| formula | symmetry | case | method | remark | result | measured |
|---|---|---|---|---|---|---|
| BaNi2Cu3 | No. 191 | - | PET-OMat-S (machine-learned potential) | - | heat of formation 0.04 eV atom⁻¹ | - |
| ZnAc2O4 | No. 139 | - | r2SCAN | - | theoretical density 9.299 g/cm³; mean nearest-neighbor separation 2.230 Å; a-axis length 3.955 Å; lattice parameter c 13.32 Å; Zn-site bond length averaged over the 4 nearest neighbours 1.978 Å | - |
| ordered Mg0.75Zn0.25Se | No. 38 | -2% biaxial strain in the (010) plane | PBEsol | - | lowest zone-center optical phonon frequency (negative if imaginary) 15.99 cm^-1; average electronic part of the relative permittivity 5.065; mean long-wavelength refractive index 2.251 | - |
| Sc2RuIn | No. 123 | - | r2SCAN | - | (ρλ)_ab 23.27 10⁻¹⁶ Ω m²; c-axis resistivity–mean free path product 12.22 10⁻¹⁶ Ω m² | - |
| ordered BeZn0.5Hg0.5S2 | No. 111 | +1% biaxial strain in the (001) plane | N12-SX | - | computed smallest direct gap 3.053 eV; ΔE vs. the undeformed cell 1.053 meV atom⁻¹; mean in-plane stress σ∥ (positive = tensile) 1.101 GPa | - |
| HgGaCl | No. 156 | - | rev-vdW-DF2 | - | a-axis length 4.218 Å; lattice parameter c 5.515 Å; theoretical density 5.974 g/cm³; mean nearest-neighbor separation 2.872 Å | - |
| HfSe2 | No. 62 | - | SevenNet-l3i5 (machine-learned potential) | without LO-TO splitting | top zone-centre optical mode 227 cm^-1 | - |
| CuAu-ordered CuInS2 | P-4m2 | -1% biaxial strain in the (001) plane | r2SCAN+D3(BJ) | - | cell volume per atom 20.8 Å^3/atom | unstrained CuInS2 (I-42d): volume = 21.22 Å³/atom (diffraction) |
| SrCd3Ga | No. 107 | - | MACE-MPA-0 (machine-learned potential) | - | compression modulus 37 GPa | - |
| Sc5GaN6 | Pmmm | - | SevenNet-0 (machine-learned potential) | - | heat of formation -1.65 eV atom⁻¹ | - |
| MgLa2O4 | No. 74 | - | r2SCAN | - | cell volume per atom 15.9 Å^3/atom | - |
| AgCuF6 | No. 149 | +3.6% shear strain between [11-20] and [1-100] | SCAN+rVV10 | - | magnetization M 0.00 μB per atom | - |